DFT results

We ran GGA-PBE on Ni3Si in Pm-3m and found that its mean carrier speed at the Fermi energy is 1.625 10⁵ m/s. When YSc4N5 in I4/m is calculated with r²SCAN, the compression modulus is 200 GPa. When PtNi5 in P2/m (+0.75% uniaxial strain along [010]) is calculated with GGA-PBE, the density of states N(E) averaged over approximately E_F ± 0.2 eV is 1.666 states/eV per atom, the degree of spin polarisation around E_F is -74.56 %, the maximum spin magnetic moment on a single atom is 0.716 Bohr magnetons, the strain energy is 0.382 meV per atom and the σ (uniaxial, tension positive) is 1.623 GPa. We ran GGA-PBE on rhombohedral GaAl in R-3m, rhombohedral (remark: doubtful) and found that its c-axis length is 13.80 Å. We ran SevenNet-l3i5 (machine-learned potential) on CuGaO2 in P3m1 and found that its arithmetic mean of the Voigt and Reuss shear moduli is 21.74 GPa, its Hill-averaged Young's modulus is 61.32 GPa, its elastic stiffness constant C11 is 140.1 GPa, its elastic stiffness constant C12 is 91.05 GPa, its elastic stiffness constant C13 is 98.22 GPa and its elastic stiffness constant C33 is 185.5 GPa. We ran r²SCAN on trigonal MgZn7S6Se2 in P3m1, trigonal (under biaxial strain of +3% in the (0001) plane) and found that its V/N is 21.5 Å3/atom. We ran rSCAN on CsRbZrBr3I3 in C2 and found that its hole effective mass (harmonic mean over directions) is 0.878 mₑ. When tetragonal SnGeO4 in I4_1md, tetragonal (under biaxial strain of +3% in the (001) plane) is calculated with revPBE+D3, the calculated min. direct gap is 0.267 eV. We ran LDA on Al3P2As in I-4m2 and found that its crystal density is 2.884 g/cm^3, its average nearest-neighbour interatomic distance is 2.376 Å, its length of lattice vector a is 3.897 Å, its c-axis length is 16.52 Å and its mean distance between the aluminum site and the 4 closest atoms is 2.386 Å. When orthorhombic ZrTaSiGe in Pmmm, orthorhombic (at the lattice parameters of TiTaSiGe) is calculated with GGA-PBE, the average nearest-neighbour interatomic distance is 2.607 Å and the mean distance between the zirconium site and the 4 closest atoms is 2.635 Å. We ran GGA-PBEsol on monoclinic SnSi3CGe3 in Pm, monoclinic (under biaxial strain of +1% in the (001) plane) and found that its V/N is 20.0 Å3/atom. We ran GGA-PBE on an isolated sheet of tin(II) selenide and found that its ionization energy is 4.39 eV. We ran r²SCAN on TiAl2 in Fm-3m (on the lattice of PtAl2) (remark: without LO-TO splitting) and found that its highest phonon wavenumber at q = 0 (without LO–TO splitting) is 398 1/cm. When FeTaO4 in Cmmm is calculated with r²SCAN (remark: not the ground state), the enthalpy of formation is -2.48 eV per atom. We ran GGA-PBE on CaBaZr2O6 in P4/mmm and found that its enthalpy of formation is -3.22 eV per atom. When In3GaN4 in R3m is calculated with GFN1-xTB (tight binding), the compression modulus is 81 GPa. We ran GGA-PBE on tetragonal BAlSb2 in P-4m2, tetragonal (uniaxially strained by +2.4% along [110], zero transverse strain) and found that its lowest optical phonon frequency at Γ (imaginary shown as negative) is 77.83 1/cm. When cubic barium monoselenide in Fm-3m, cubic (at the lattice parameters of BaTe) is calculated with PBE0, the calculated min. direct gap is 3.826 eV. In the lab, unstrained BaSe (phase not stated) shows a smallest direct gap of 3.66 eV (2 K, at X). When an isolated sheet of tin(II) sulfide is calculated with MS2, the ionization energy is 4.85 eV. When Sr2CrSnO6 in Fm-3m is calculated with r²SCAN, the total magnetic moment per atom is 0.20 μ_B/atom. We ran CHGNet 0.3.0 (machine-learned potential) on tetragonal Sc4AlN5 in I4/mmm, tetragonal (at 2.5 gigapascals) and found that its lowest optical phonon frequency at Γ (imaginary shown as negative) is -261.6 1/cm. We ran PET-OMat-S (machine-learned potential) on hexagonal cadmium(II) sulfide (under biaxial strain of -0.8% in the (0001) plane) and found that its strain energy is 0.937 meV per atom and its mean biaxial stress (tension positive) is -0.720 GPa. We ran LDA on RbLaF4 in R-3m and found that its V/N is 17.7 Å3/atom. Experimentally, RbLaF4 (Pnma) has a volume of 16.84 Å³/atom (295 K, diffraction). We ran GGA-PBEsol on monoclinic MnCdSb2S2 in Pm, monoclinic (remark: doubtful) and found that its enthalpy of formation is -0.25 eV per atom. When monoclinic Mo4S5Se3 in Pm, monoclinic (under biaxial strain of -2.4% in the (001) plane) is calculated with PBE+D3(BJ), the distance from sulfur to the furthest atom in its first coordination sphere is 2.391 Å and the strain component in the direction normal to (001) is 0.935 %. We ran GW (G₀W₀@PBE) on TiSi3C4 in P3m1 and found that its calculated electronic band gap is 1.73 eV. When rhombohedral Au2Cl3 in R-3c, rhombohedral is calculated with LAK, the density of states N(E) averaged over approximately E_F ± 0.2 eV is 0.861 states/eV per atom. We ran SevenNet-0 (machine-learned potential) on Sn3SiO8 in Cmmm and found that its V/N is 11.4 Å3/atom. When tetragonal Hg2ZnTe3 in I-4m2, tetragonal is calculated with Stillinger-Weber (force field), the arithmetic mean of the Voigt and Reuss shear moduli is 15.85 GPa, the Hill-averaged Young's modulus is 42.62 GPa, the elastic stiffness constant C11 is 72.32 GPa, the elastic stiffness constant C12 is 29.73 GPa, the elastic stiffness constant C13 is 36.44 GPa and the elastic stiffness constant C33 is 61.08 GPa. We ran PBE+D3(BJ) on Bi3Sb5 in Cm (Cm order with 42% unlike pairs) and found that its total energy with respect to the R3m-ordered phase is 13.21 meV per atom. When Rb2AgSb in Cmcm (+1.6% biaxial strain in the (100) plane) is calculated with LDA, the hole effective mass (harmonic mean over directions) is 1.737 mₑ. When rhombohedral NiAg in R-3m, rhombohedral (under biaxial strain of +2% in the (11-20) plane) is calculated with r²SCAN, the N(E_F) is 0.989 states/eV per atom and the mean carrier speed at the Fermi energy is 3.410 10⁵ m/s.